Y7Ir2Te2 in Imm2, +1% biaxial strain in the (010) plane
functional: DFT-PBEsol
volume per atom: 26 Å³/atom

Bi₂O₄Sr in C2/m, monoclinic, at 3 GPa
functional: PET-OMAD-S+D3(BJ) (machine-learned potential)
volume per atom: 16 Å³/atom

CuPt₇ in Fm3̄m, cubic
functional: GFN1-xTB (tight binding)
volume per atom: 17 Å³/atom
lab value: volume = 14.77 Å³/atom (diffraction)

GeIn₄S₃ in I4/mmm, tetragonal, at 2 GPa
functional: DFT-PBEsol
volume per atom: 21 Å³/atom

C₂HfSi in P6₃mc, hexagonal
functional: DFT-r2SCAN
volume per atom: 13 Å³/atom

AlPt₃ in Pm3̄m, cubic, -0.8% biaxial strain in the (110) plane
functional: DFT (LDA)
volume per atom: 14 Å³/atom

Cd₃Se₃TeZn in R3m, rhombohedral
functional: DFT (LDA)
volume per atom: 27 Å³/atom

Cu₃Ni₂ in Immm, orthorhombic
functional: MACE-MPA-0 (machine-learned potential)
volume per atom: 11 Å³/atom

In3PAs2 in Pm, Pm order with 44% unlike pairs
functional: DFT-r2SCAN
volume per atom: 28 Å³/atom

Al₆NiRu₅ in Cmmm, orthorhombic
functional: DFT-r2SCAN
volume per atom: 13 Å³/atom

GePdSiY in Cmcm, orthorhombic, +1% biaxial strain in the (010) plane
functional: DFT-PBEsol
volume per atom: 18 Å³/atom

In5AlN4Sb2 in P3m1
functional: r2SCAN+SOC
volume per atom: 19 Å³/atom

Ge4STe3 in R3m, +0.5% biaxial strain in the (0001) plane
functional: OFR2
volume per atom: 26 Å³/atom

Nb11Ru in Immm, -1.5% uniaxial strain along [010]
functional: DFT-PBEsol
volume per atom: 17 Å³/atom

Br₃HgTl in Pm3̄m, cubic
functional: PET-MAD-S 1.6 (machine-learned potential)
volume per atom: 34 Å³/atom

GaN₄ in C2/m, monoclinic
functional: PET-OMat-S (machine-learned potential)
volume per atom: 10 Å³/atom